Computed values

Formula, Space group, Case, Method, Remark, Result, measured
Cu2Ge3O8, C2/m, -, mBEEF, not the ground state, max. atomic spin moment ms 0.706 μ_B, -
Mo1 Ti5(001) surface, "P-1, No. 2", film thickness 19.8 Å, DFT-PBEsol, -, surface energy σ 1.96 J/m^2, -
ordered W0.8Mo0.2(100) surface, "I4/m, No. 87", film thickness 3.5 Å, DFT (r2SCAN), -, nearest-neighbor distance averaged over all atoms 2.488 Å; slab thickness d between the centres of the outermost atoms 2.040 Å; minimum atomic pair distance r_min 2.442 Å, -
silver indium sulfide (AgInS2), "Pmn21, No. 31", "S-site Te (next to 1 Ag and 3 In), substitution level 1/16", DFT-PBEsol, -, energy of substitution 0.55 eV, -
C1 Mo1 N1 Ti1, "P63mc, No. 186", "neutral Mo on the Ti site, calculated in a cell of 32 atoms", DFT (r2SCAN), -, N(E) within ~0.4 eV of EF 0.457 states/eV per atom; degree of spin polarisation around EF -9.95 %; total spin moment ms of the cell 6.229 μ_B; max. atomic spin moment ms 0.507 μ_B, -
UAuSb2, P4/nmm, -, rVV10, -, N(E) within ~0.4 eV of EF 1.357 states/eV per atom; max. atomic spin moment ms 2.166 μ_B, -
Ni4 Rh1, "I4/mmm, No. 139", -, DFT-PBEsol, -, lowest ω_opt(Γ) (< 0 if imaginary) 121.0 1/cm, -
BaSrCdPBi, Cmc21, "(100) surface, 6.9 Å film", hybrid DFT (HSE06), -, calculated smallest valence-to-conduction band gap at the same k-point 0.586 eV, -
Cd1 Hg1 S3 Zn1(100) surface, "P21, No. 4", film thickness 18.1 Å, hybrid DFT (HSE06), -, nearest-neighbor distance averaged over all atoms 2.404 Å; slab thickness d between the centres of the outermost atoms 16.27 Å; minimum atomic pair distance r_min 2.327 Å, -
ordered Mg0.5Cd0.5In2O4, "C2/m, No. 12", "neutral O-site vacancy (next to 1 Cd, 2 In and 1 Mg), relative to the pure elements, supercell of 28 atoms", MACE-MPA-0 (machine-learned potential), -, E_form 3.58 eV, -
Ru2 Si2 U1, "C2/m, No. 12", "U-site Y, substitution level 1/6", DFT (LDA), doubtful: it includes the strain energy of another functional's geometry, energy of substitution -1.86 eV, -
Ag1 La1 Pt4, "F-43m, No. 216", "Pt-site Ni, substitution level 1/16", hybrid DFT (HSE06), -, energy of substitution 0.88 eV, -
diyttrium carbide (Y2C), "P-3m1, No. 164", "(11-20) facet, film thickness 5.3 Å", hybrid DFT (HSE06), -, N(E) within ~0.2 eV of EF 0.542 states/eV per atom, -
Ga1 Ni2 V1, "I4/mmm, No. 139", -, MGGAC, -, N(E) within ~0.2 eV of EF 0.736 states/eV per atom; average vF 2.488 10⁵ m/s, -
monoclinic europium(II) iodide, -, -, TM, -, magnetic moment per atom 2.33 μ_B/atom, -
ScPtGa, Pnma, "Ti substituting for Sc, 1 in 8", hybrid DFT (HSE06), -, energy of substitution 0.92 eV, -
Pb1 S2 Sn1(10-10) surface, "P-3m1, No. 164", film thickness 8.3 Å, HISS, "doubtful: the cells may differ in a second way, such as a distortion that only some of them made, so their differences needn't come from the stated change", ionization potential (IP) 4.73 eV, -
WO3, P63/mcm, -, DFT (r2SCAN), -, lattice constant a 7.451 Å; c lattice constant 7.498 Å, "a = 7.324, c = 7.663 Å (powder X-ray diffraction)"
barium zinc oxysulfide (BaZnOS), "Pca21, No. 29", "(100) facet, film thickness 12.5 Å", DFT-PBEsol, -, electron affinity 2.39 eV, -
Ga10 Pd1 Sr2(101) surface, "I4/mmm, No. 139", film thickness 12.9 Å, hybrid DFT (HSE06), doubtful, N(E) within ~0.2 eV of EF 0.261 states/eV per atom, -
C2 N4 Si1, "Pn-3m, No. 224", "C-site Co, substitution level 1/16", DFT (LDA), doubtful: it includes the strain energy of another functional's geometry, energy of substitution 3.81 eV, -
In4 O9 Sr3, "R32, No. 155", -, N12, -, volume per atom 14.5 Å³/atom, -
As3 Ga1 La2 Pd4, "C222, No. 21", -, DFT (r2SCAN), -, N(E) within ~0.4 eV of EF 0.441 states/eV per atom, -
Pt2NiCu5, R3m, "(11-20) surface, 6.6 Å film", DFT-PBEsol, -, N(E) within ~0.2 eV of EF 0.828 states/eV per atom; max. atomic spin moment ms 0.700 μ_B, -